crystal, symmetry, case, method, remark, IP [eV], experimental value
SrZnPF, P4/nmm, "(100) surface, 4.0 Å film", PBE0@PBE, -, 5.39, -
rhombohedral BiI₃, -, "two-dimensional (2D) nanosheet, 3 layers", PBE+D3(BJ), -, 6.36, "BiI3 (R-3): ionisation energy = 6 eV (film, ultraviolet photoelectron spectroscopy)"
Ge₂N₂O(010) surface, "Cc, #9", 8.1 Å film, DFT-PBEsol, -, 6.58, -
GeTiO3, R-3, "sheet, 1 layer", DFT-PBEsol, -, 5.72, -
InGaSb₂(100) surface, "Pmn2₁, #31", 8.9 Å film, DFT-PBEsol, -, 4.60, -
wurtzite SiC(101̄0) surface, -, "10.7 Å film, hydrogen-capped", DFT-PBEsol, -, 4.93, -
B1 AlN(001) surface, -, 16.2 Å film, DFT-PBEsol, -, 4.79, "AlN (P63mc): ionisation energy = 9.5 eV (air-exposed epitaxial film, unchanged after sputter and anneal, synchrotron ARUPS)"
SiTe2, I-42d, "(110) surface, 6.7 Å film", DFT-PBE, -, 5.12, -
CdPbSTe(112̄0) surface, "R3m, #160", 4.2 Å film, DFT (r2SCAN), -, 5.33, -
Ga₂AlAs₃(010) surface, "Imm2, #44", 18.1 Å film, r2SCAN+D4, -, 5.35, -
Ge₂SiC(112̄0) surface, "P3m1, #156", 7.2 Å film, DFT-PBE, -, 4.71, -
SnGeBi₃SbSe₈, -, two-dimensional (2D) nanosheet, DFT (r2SCAN), doubtful, 5.73, -
h-BN-type MgO(101̄0) surface, -, 12.1 Å film, DFT (LDA), -, 5.57, MgO (Fm-3m): ionisation energy = 6.7 eV (MIES)
Li₃PS₄(100) surface, "I4̄2m, #121", 13.9 Å film, r2SCAN+rVV10, -, 5.99, -
Sc₃InN₄(112̄0) surface, "R3̄m, #166", 6.4 Å film, DFT-PBE, -, 3.98, -
WMoSe4, Pmma, "sheet, 2 layers", optB88-vdW, -, 5.18, -